First-principles data

| Compound | Symmetry | Case | Method | Remark | Calculated band-gap energy [eV] | expt. |
|---|---|---|---|---|---|---|
| CV2 | P-3m1 | +2% equibiaxial strain in (11-20), other strain components zero | r²SCAN | - | 0.0 | unstrained VC0.5 (alloy, orthorhombic, Pbcn): band gap = 0 eV (a metal, no gap) |
| Te (tellurium) | P3121 | sheared by +1.8% between the [11-20] and [1-100] axes | PBEsol+D3 | - | 0.0 | unstrained Te (P3121): band gap = 0.34 eV (crystalline Te) |
| Cs2UO4 (cesium uranate) | Cmmm | +3% strain applied along the [100] axis | GGA-PBEsol | - | 2.0 | - |
| Si2GeC3 | Cm | +0.8% (100) biaxial strain | HSE | - | 2.6 | - |
| Sr2CoPd3Ge4 | P-4m2 | - | PBEsol+SOC | - | 0.0 | - |
| C12H8Br2AgN4 | P-1 | - | vdW-DF-cx | doubtful: a missing or small moment may come from starting with too little spin, or none | 0.0 | - |
| AgAlGeO4 | I-4 | -2.4% (001) biaxial strain | r²SCAN | - | 1.1 | - |
| Cd2InTaO6 | R3 | - | DFT-LDA | - | 2.0 | - |
| VRh | Pmma | in the unit cell of TaRh | HSEsol | - | 0.0 | - |
| Ti3C | Cmcm | - | r²SCAN+rVV10 | - | 0.0 | - |
| HP-clinoenstatite magnesium metasilicate | - | +1% (100) biaxial strain | DD-RSH-CAM | - | 8.8 | unstrained MgSiO3 (enstatite, Pbca): band gap = 8.8 eV (300 K, normal-incidence specular reflectance) |
| MgAg2F12 | P-4m2 | - | HSE06@PBE | - | 2.7 | - |
| Sc3C2Ge | P63/mmc | -1.5% (11-20) biaxial strain | GGA-PBEsol | - | 0.0 | - |
| PdAl | P213 | - | MS2 | - | 0.0 | - |
| Pd2Se3 | R-3m | 2 GPa | HSE | - | 0.0 | - |
| CuNbO3 | C2/m | +4.5% uniaxial strain along [100], other dimensions held | DD-r²SCANH | - | 2.5 | unstrained CuNbO3 (C2/m): band gap = 1.89 eV (powder, diffuse reflectance) |